Simulation summary

* Sr2P2O7 (C2/m, no. 12): HSE06 calculated Eg 6.7 eV
* Cd3S2Se (P-4m2, no. 115): RS-DDH calculated Eg 2.0 eV
* In2S3 (Imm2, no. 44), uniaxial strain ε = +1% along [100]: HSE12 calculated Eg 2.2 eV; vs lab value: unstrained In2S3 (I41/amd): band gap 2.12 eV (powder, optical characterisation)
* Ti6InSn (P-6m2): HISS calculated Eg 0.0 eV
* SrN6 (Fddd, no. 70): B3LYP+SOC calculated Eg 5.3 eV
* GaAl2BP4 (Pm, no. 6): HSE06 calculated Eg 1.6 eV
* Hf5Se (C2/m, no. 12): HSE06 calculated Eg 0.0 eV
* Hf3SiO8 (I-42m, no. 121): r2SCAN+D3(BJ) calculated Eg 5.2 eV
* HfSnGe2O8 (Imm2): PBEsol calculated Eg 1.6 eV
* BaAu2Al3 (P6/mmm, no. 191): rMGGAC calculated Eg 0.0 eV
* FeCoAl2 (Fm-3m, no. 225), under 15 GPa: MS2 calculated Eg 0.0 eV
* In3BP4 (R3m): r2SCAN (remark: doubtful: the gap is so narrow that the bands may be crossed or inverted) calculated Eg 0.0 eV